Computed values

crystal	space group	case	method	volume [Å³/atom]	experimental value
trigonal Au2SnSTe2	#156	-	HISS	23.6	-
ZrRu2Ge	Fm-3m	-	DFT (PBEsol)	15.0	-
rhombohedral ordered MgS0.5Se0.5	#166	biaxial ε∥ = -3%, (0001) plane	DFT (r2SCAN)	18.1	-
rhombohedral TiNiSi4	#166	-	r²SCAN+rVV10	14.5	-
trigonal YSc3C2Te2	#156	-	SevenNet-0 (machine-learned potential)	19.1	-
trigonal In3Al3NP5	#156	+1% [1-100] uniaxial strain	r²SCANh	21.3	-
Sr2Ni2Si5Ge	Amm2	at 4 GPa	r²SCAN+rVV10	16.5	-
tetragonal ZnV2Ga4	#139	-	DFT (PBEsol)	15.1	-
monoclinic Cd2Hg2ZnSe5	#8	biaxial ε∥ = +0.75%, (001) plane	hybrid DFT (HSE06)	28.1	-
Zr6ZnSn	Pm-3	-	SG4	20.9	-
triclinic CsLiTeBr5Cl	#1	-	DFT (PBEsol)	36.8	-
monoclinic Mg5CdTe6	#6	-	MACE-MPA-0 (machine-learned potential)	34.9	-
cubic AgTeF6	#225	-	DFT (LDA)	18.9	-
tetragonal ordered Ga0.5Al0.5P	#115	biaxial ε∥ = -1.6%, (110) plane	PET-OMat-S (machine-learned potential)	20.5	-
Ti3Ru2Au	P4/mmm	-	N12	15.1	-
Ti3W	Pm-3n	-	DFT (PBEsol)	16.1	-
rhombohedral Y2SnN	#166	-	DFT (PBEsol)	20.2	-
Zn6ZrO8	Fm-3m	-	vdW-DF2	11.9	-
LiNbO3-type ZnTiO3	R3c	+1.6% uniaxial strain along [1-100]	DFT (PBEsol)	10.2	-
trigonal SnSi5	#156	biaxial ε∥ = +1.5%, (0001) plane	DFT (r2SCAN)	22.9	-
cubic CuS	#225	-	hybrid DFT (HSE06)	14.4	CuS (P63/mmc): volume 17.01 Å³/atom (diffraction)
tetragonal TaCuGe2	#129	-	WC	15.0	-
monoclinic NaLi3H4Se4	#5	-	DFT (r2SCAN)	19.7	-
trigonal BaPbBO3Br	#143	-	DFT (LDA)	21.1	-
Zn4SSe2Te	P-4m2	-	DFT (PBEsol)	22.8	-
rhombohedral MgSc2Se	#166	-	vdW-DF3-opt1	22.3	-
cubic MgTe	#216	-1.2% [001] uniaxial strain	PET-OMat-S+D3(BJ) (machine-learned potential)	33.0	unstrained MgTe (P63mc): volume 33.00 Å³/atom (diffraction)
orthorhombic CaPd2	#74	-	PET-OMat-S (machine-learned potential)	20.7	-
cubic antiperovskite Mg3NSb	-	biaxial ε∥ = +1.6%, (001) plane	DFT (PBEsol)	16.7	-
trigonal TaTi3Sb2P2	#156	-	PET-OMat-S (machine-learned potential)	18.3	-
rhombohedral BeZnSTe	#160	+1.6% [0001] uniaxial strain	DFT (LDA)	20.4	-
trigonal SiSe2	#164	-	vdW-DF-cx	21.3	SiSe2 (Ibam): volume 28.28 Å³/atom (diffraction)